Zr3Ir5Be2 (space group P4/mbm) by DFT-r2SCAN → shear modulus of elasticity 116 GPa, Young's modulus 299 GPa
tetragonal Ca₄O₃₂RhV₈Zr₃ (space group I-42m, no. 121) by DFT-r2SCAN → shear modulus of elasticity 53 GPa, Young's modulus 141 GPa
BaCuBi (space group P63/mmc) by r2SCAN+rVV10 → volume per atom 30.3 Å³ per atom [expt.: volume = 30.43 Å³/atom (diffraction)]
tetragonal N₅Ta₄ (space group I4/m, no. 87) by DFT (LDA) → volumetric mass density 13.55 g/cm^3, E_hull (compound itself excluded from the hull) 32 meV atom⁻¹, electronic DOS g(E_F) 0.17 per eV per atom